Computed values

rhombohedral perovskite AlBiO3 by LDA => calculated band gap 2.77 eV
AlInN2 [P3m1, trigonal] by HSEsol => calculated band gap 1.93 eV [experiment: Al0.5In0.5N (alloy, wurtzite, P63mc): optical gap 2.56 eV (film, sputtered on sapphire, degenerate n-type 10^20-10^21 cm-3, Burstein-Moss shifted)]
MgZnO2 [P3m1], -1% biaxial strain in the (0001) plane by PBE0@PBE => calculated band gap 4.08 eV [experiment: Mg0.5Zn0.5O (alloy): band gap 4.5 eV (film, metastable solid solution)]
GaInSe2 [P-6m2, hexagonal], under biaxial strain of +1.6% in the (0001) plane by GW (G₀W₀@PBE) => calculated band gap 0.99 eV
TaWSe2Te2 [P-6m2, hexagonal] by rev-vdW-DF2 => calculated band gap 0.00 eV
SnSiC2 [P3m1, trigonal], under biaxial strain of -1.2% in the (0001) plane by HSE06 => calculated band gap 1.81 eV
SnMgSe2 [P4/mmm, tetragonal] by HSE06 => calculated band gap 0.00 eV
PbFCl-type SrFCl by PBEsol => calculated band gap 5.73 eV
GaInN2 [P3m1, trigonal], under biaxial strain of +2% in the (0001) plane by PBEsol => calculated band gap 0.29 eV [experiment: In0.5Ga0.5N (alloy, wurtzite, P63mc): band gap 1.75 eV (film, 295 K, optical absorption)]
Ga3AlN4 [Imm2, orthorhombic] by PBE+D3(BJ) => calculated band gap 1.16 eV [experiment: Al0.25Ga0.75N (alloy, amorphous): optical gap 4.1 eV (film, from transmission cutoff near 300 nm, UV-visible transmission)]
SiGe [P-6m2, hexagonal], [11-20] axis strained uniaxially by -2% by GFN1-xTB (tight binding) (remark: doubtful: the gap is so narrow that the bands may be crossed or inverted) => calculated band gap 0.10 eV [experiment: Si0.5Ge0.5 (alloy, amorphous): optical gap 1.45 eV (film, hydrogenated a-Si,Ge:H, about 50 at.% Ge, glow discharge, Tauc plot)]
MoWS4 [P-6m2, hexagonal], under biaxial strain of +2.4% in the (0001) plane by HSE06@PBE => calculated band gap 1.08 eV [experiment: unstrained MoWS4 (alloy, P63/mmc): band gap 1.4 eV (photoluminescence at ambient conditions)]
Na3Sb [Fm-3m, cubic], fixed Na3As cell by HSEsol => calculated band gap 1.46 eV [experiment: Na3Sb (hexagonal, Na3As type, P63/mmc): band gap 1.1 eV (n-type)]
Li2NbSbO6 [R3] by PW91 => calculated band gap 3.06 eV
Al2YLaO6 [P-3m1, trigonal] by HSE06@PBE => calculated band gap 5.19 eV
Pb4S2SeTe [Cmmm, orthorhombic], [010] axis strained uniaxially by +2% by r²SCAN0 => calculated band gap 1.29 eV
HgCdSeTe [P3m1, trigonal], [0001] axis strained uniaxially by -1.5% by PBEsol => calculated band gap 0.00 eV
beta-AlGaO3, sheared by +3.6% between the [010] and [001] axes by HSE06@PBE => calculated band gap 5.17 eV [experiment: AlGaO3 (alloy, R-3c): band gap 6.45 eV (film, XPS energy-loss onset)]
NiFeB2 [Imma, orthorhombic], under biaxial strain of +4.5% in the (001) plane, other dimensions fixed by LDA => calculated band gap 0.00 eV
SiSn [I212121] by HSE06@PBE => calculated band gap 0.69 eV
SnSi11 [C222, orthorhombic], under biaxial strain of +1.5% in the (001) plane, other dimensions fixed by r²SCAN => calculated band gap 0.00 eV
Cd4S3Se [Cm, monoclinic], under an applied pressure of 2 GPa by HSE06@PBE => calculated band gap 1.81 eV
AlGaSb2 [Cm, monoclinic] by PBE => calculated band gap 0.29 eV
TlBiRbCsCl6 [F-43m, cubic] by PBE0 => calculated band gap 3.14 eV
PtTiS2Se2 [P3m1, trigonal] by r²SCAN => calculated band gap 0.00 eV
KNa2AuO2 [I4mm] by HSE06 (remark: doubtful: the step to a band edge, which was taken from another method's bands, may not hold here) => calculated band gap 3.32 eV
Si2GeN4 [P21/m], +1% uniaxial strain along [010] by HSE06@PBE => calculated band gap 5.10 eV
CuCo [Pm-3m, cubic] by AM05 => calculated band gap 0.00 eV
Ga4SrBaTe8 [C2, monoclinic], [001] axis strained uniaxially by +0.75% by LDA (remark: doubtful: the gap is so narrow that the bands may be crossed or inverted) => calculated band gap 0.10 eV
Hg2Mg4SeSTe4 [C2, monoclinic] by r²SCAN => calculated band gap 1.37 eV
ilmenite-type MnGeO3 [R-3, rhombohedral], under an applied pressure of 5 GPa by PBEsol => calculated band gap 1.13 eV
MoSSe [P3m1, trigonal], under biaxial strain of -0.75% in the (0001) plane by PBE+D3(BJ) => calculated band gap 0.70 eV [experiment: MoSSe (P3m1): band gap 1.96 eV (film, 1 layer, 13 K, scanning tunnelling spectroscopy)]